Calculated properties

We ran evGW0@r2SCAN on K2Pt4SeS5 (Cm) and found that its calculated band gap is 2.17 eV.

We ran GGA-PBEsol on AuMgPd2 (P4_2/mmc) (+0.5% uniaxial strain parallel to [110]) and found that its density of states within about 0.4 eV of the Fermi level is 0.303 states/eV per atom, its energy relative to the unstrained cell is 0.084 meV/atom and its uniaxial stress, positive in tension is 0.655 GPa.

We ran GFN1-xTB (tight binding) on CN3Ti4 (Cmmm) (-0.8% uniaxial strain parallel to [010]) and found that its energy relative to the unstrained cell is 0.502 meV/atom and its uniaxial stress, positive in tension is -2.385 GPa.

We ran HSE on CeORuSb (P4/nmm) and found that its net magnetic moment is 0.25 μB/atom.

We ran DFT-LDA on ordered MoPtS2.5Te1.5 (P3m1) (remark: doubtful: it includes the strain energy of another functional's geometry) and found that its formation energy is -0.28 eV/atom.

When Sc3Zr2Co2 (C2/m) (at 4 GPa) is calculated with r²SCAN, the lattice constant a is 10.89 Å, the lattice constant b is 3.216 Å, the lattice constant c is 8.202 Å, the density is 5.524 g/cm³, the mean distance to the nearest neighbour is 2.531 Å and the shortest distance from Co to its first shell of neighbours is 2.474 Å.

We ran AM05 on ordered In0.25Ga0.75As0.25Sb0.75 (Amm2) and found that its volume is 29.1 Å³/atom.

When 1T-S2Ta (-2% uniaxial strain parallel to [11-20]) is calculated with HSE06+D3(BJ), the calculated band gap is 0.00 eV.

When Bi2MgO6 (P-31m) is calculated with HSE12, the calculated band gap is 2.52 eV. In the lab, Bi2MgO6 (trirutile, P42/mnm) shows a band gap of 1.66 eV (powder, UV-Vis diffuse reflectance).

We ran OFR2 on Fe2Si (P-3m1) (ferromagnetic) and found that its calculated band gap is 0.00 eV.

We ran GGA-PBEsol on Co2Fe3Mn2 (Cm) (sheared by +1.8% between the [010] and [001] axes) and found that its net magnetic moment is 1.70 μB/atom.

When r-BN (P = 4.5 GPa) is calculated with optB88-vdW, the calculated band gap is 3.99 eV. Experimentally, BN (3-layer polytype, R3m) at ambient pressure has an optical gap of 5.95 eV (8 K, micro-photoluminescence).

When Ag2Lu (P6/mmm) (fixed LuIn2 cell) is calculated with mBEEF, the density of states within about 0.2 eV of the Fermi level is 0.656 states/eV per atom and the mean Fermi velocity is 6.097 10⁵ m/s.

When LaLuO3 (P3m1) (under biaxial strain of +1.6% in the (11-20) plane, other dimensions fixed) is calculated with vdW-DF-C09, the calculated smallest direct gap is 4.159 eV. In experiments on LaLuO3 (Pnma), the optical gap is 5.6 eV (at an unstated temperature, on a single crystal).

When δ-AuSn (P63/mmc) (-1% biaxial strain in the (0001) plane) is calculated with LAK, the density of states within about 0.2 eV of the Fermi level is 0.338 states/eV per atom, the mean Fermi velocity is 11.81 10⁵ m/s, the energy relative to the unstrained cell is 1.342 meV/atom and the mean in-plane stress, positive in tension is -0.879 GPa.

When anti-Ruddlesden–Popper As2Ca4O is calculated with MACE-MPA-0 (machine-learned potential), the shear modulus (Hill average) is 36.92 GPa, the Young's modulus (Hill average) is 91.00 GPa, the Poisson's ratio (Hill average) is 0.232, the longitudinal speed of sound in a polycrystal is 5.643 km/s, the transverse speed of sound in a polycrystal is 3.332 km/s and the elastic Debye temperature is 385.0 K.

We ran GGA-PBEsol on α-P2Zn3 (+2.4% uniaxial strain parallel to [001]) and found that its calculated smallest direct gap is 0.225 eV. When unstrained P2Zn3 (P42/nmc) is measured, the band gap is 1.5 eV (300 K, direct).

When F6MgMnRb2 (P4/mmm) is calculated with DSH (remark: not the ground state), the largest spin moment on one atom is 4.723 μB.

When dolomite C2CaMgO6 (R-3) is calculated with GGA-PBEsol, the lowest optical phonon at the zone centre (negative if imaginary) is 148.9 cm⁻¹, the mean electronic relative permittivity is 2.820, the long-wavelength refractive index (mean over directions) is 1.679 and the birefringence (extraordinary less ordinary index) is -0.188. In the lab, C2CaMgO6 (R-3) shows a refractive index of 1.62 (dolomite, single value for birefringent mineral) and a size of the birefringence of 0.179 (dolomite, single crystal, at 589 nm, maximum birefringence).

When CNbTi (P-3m1) (P-3m1-ordered, unlike-pair fraction 25%) is calculated with PET-OMat-S (machine-learned potential), the volume is 13.8 Å³/atom.

We ran PET-OMAD-S (machine-learned potential) on ordered Ga0.2Al0.8N (Imm2) (fixed InAl4N5 cell) and found that its shear modulus (Hill average) is 107.8 GPa, its Young's modulus (Hill average) is 260.4 GPa, its Poisson's ratio (Hill average) is 0.207, its longitudinal speed of sound in a polycrystal is 8.981 km/s, its transverse speed of sound in a polycrystal is 5.456 km/s and its elastic Debye temperature is 798.5 K.

We ran HSE06+D3 on C4H5BrClN3 (P-1) and found that its calculated band gap is 3.51 eV.

When Co2MoRu (I4/mmm) is calculated with r²SCAN, the calculated band gap is 0.00 eV.

We ran r2SCAN+D3(BJ) on H3Se2 (P1) and found that its mean electron effective mass is 0.51 m_e.